When tetragonal AgLiNd2Sb4 in P-4m2, no. 115 is calculated with PET-OMat-S (machine-learned potential), the elastic modulus C44 is 31.84 GPa. We ran PBE on rhombohedral Al2BiP in R3m, no. 160 ((11-20)-plane biaxial strain: +1.5%, cell clamped out of plane) and found that its calculated band gap is 0.00 eV. When rhombohedral Ga4In3P7 in R3m, no. 160 (ε_biax = -1.5% in the (0001) plane) is calculated with GFN1-xTB (tight binding), the E_strained − E_unstrained is 4.733 meV atom⁻¹ and the average in-plane normal stress (+ tensile, − compressive) is -2.162 GPa. We ran r2SCAN on CsRbHfF6 in P3m1 (+3% uniaxial strain along [11-20]) and found that its calculated lowest direct band-gap energy E_dir is 7.829 eV. When monoclinic As4SSe in Pc, no. 7 (at 3 GPa) is calculated with r2SCAN, the DOS within ~0.4 eV of EF is 0.298 states/eV per atom. We ran SevenNet-l3i5 (machine-learned potential) on orthorhombic O5Ta2 in Cmmm, no. 65 (+2.4% strain applied along the [010] axis) and found that its cell volume per atom is 14.3 Å³ per atom. Measurements on unstrained O5Ta2 (Pmmm) find a volume of 12.73 Å³/atom (diffraction). When orthorhombic Co2H6SnZr in Amm2, no. 38 is calculated with PBEsol, the cell volume per atom is 8.4 Å³ per atom. When trigonal Al2Ni in P-3m1, no. 164 ((0001)-plane biaxial strain: +1.5%, cell clamped out of plane) is calculated with LDA, the DOS within ~0.2 eV of EF is 0.431 states/eV per atom.